Calculated properties

* Lu2C2N4O [C2/c]: r²SCAN+rVV10 calculated Eg (direct) 4.181 eV
* Fe3Si [Fm-3m], -3% uniaxial strain along [111]: DFT-HSE06 DOS near EF (about ±0.2 eV) 0.230 states/eV per atom, spin polarization near EF 1.80 %, maximum atom-resolved spin moment 2.932 μB [observed: unstrained Fe3Si (Fm-3m): ordered moment = 1.2 μB (for Fe)]